Calculations on MoCr4 (space group I4/m) with r2SCAN meta-GGA yield a ratio of the second-greatest to the greatest of the three principal plasma energies of 0.86, a share of sunlight that a flat surface absorbs of 45 %, a transmittance of daylight through a film 200 nm thick of 0.00 %, a plasmonic quality −ε1/ε2 at 555 nm of 0.00, a reflectance at 555 nm of 58 % and a contrast of the reflectance between polarisations at 555 nm of 2 points. Calculations on MgAg6Sn (space group P-6m2) with r2SCAN+rVV10 yield a density of 9.18 g/cm³, an energy above competing phases of 21 meV/atom, a cohesive energy of 3.06 eV/atom and a states at Fermi level of 0.32 per eV per atom. With r2SCAN, for the best-conducting or the mean polarisation, we obtain for tetragonal RbAu₄Zn₄ (space group I4/m) an energy of the lowest plasmon for the best-conducting or the mean polarisation of 7.36 eV. With r2SCAN meta-GGA, we obtain for triclinic Ca₄ZrTi₃Ge₄O₂₀ (space group P1̄) a net moment of 0.00 μB/atom. As measured, Si3N4 (P63/m) has a thermal conductivity of 69 W/(m K) (in the basal plane, 300 K) and a thermal conductivity of 180 W/(m K) (along c, 300 K). With HSE06 hybrid DFT, we obtain for β-Si₃N₄ a lattice thermal conductivity along a at 300 K by the Boltzmann equation in HSE06 of 137.82 W/(m K), a lattice thermal conductivity along b at 300 K by the Boltzmann equation in HSE06 of 137.82 W/(m K), a lattice thermal conductivity along c at 300 K by the Boltzmann equation in HSE06 of 325.01 W/(m K), a free path beyond which half of the heat is carried at 300 K by the Boltzmann equation in HSE06 of 239.8 nm, a mean lattice thermal conductivity with one isotope of each element at 300 K by the Boltzmann equation in HSE06 of 210.80 W/(m K) and a share of the heat-carrying phonons' scattering that is by four-phonon collisions at 300 K by the Boltzmann equation in HSE06 of 1.9 %. With r2SCANh, we obtain for Al2GeO5 (space group Cmcm) a calculated band gap of 5.95 eV. With HSE06 hybrid DFT, we obtain for monoclinic Sr₄AsI₅ (space group C2/m) a calculated least direct gap of 2.73 eV, a density of 4.09 g/cm³ and an energy above competing phases of 6 meV/atom. With r2SCAN meta-GGA, we obtain for KLaSe2 (space group R-3m) an energy of formation of -2.11 eV/atom.